Within r²SCAN+rVV10, Au3Na2KSbP (R3m, rhombohedral) (ε_biax = -1.6% in the (0001) plane) is found to have an energy relative to the unstrained structure of 2.586 meV per atom and a ⟨σ∥⟩ (tension positive) of -1.099 GPa.
Ga5P2As3 (Cm, monoclinic) (pressure: 6 GPa) was studied in HSE06 hybrid DFT, where its computed band gap equals 1.95 eV. As measured, GaAs0.6P0.4 (alloy, F-43m) at ambient pressure has a band gap of 1.91 eV (300 K).
Within HISS, AlCuAgIr (F-43m, cubic) is found to have a bulk modulus K of 178 GPa.
Sc2AgAl (P4/mmm) was studied in r2SCAN meta-GGA, where its in-plane ρλ product equals 17.33 10⁻¹⁶ Ω m² and its c-axis resistivity–mean free path product equals 12.71 10⁻¹⁶ Ω m².